Computed values

HSE06 hybrid DFT run on MgO2 [Pa-3], -2% biaxial strain in the (001) plane finished: calculated smallest direct gap = 6.352 eV; vs expt.: MgO2 (Pa-3): optical gap 4.41 eV (nanostructure, UV-Vis absorption)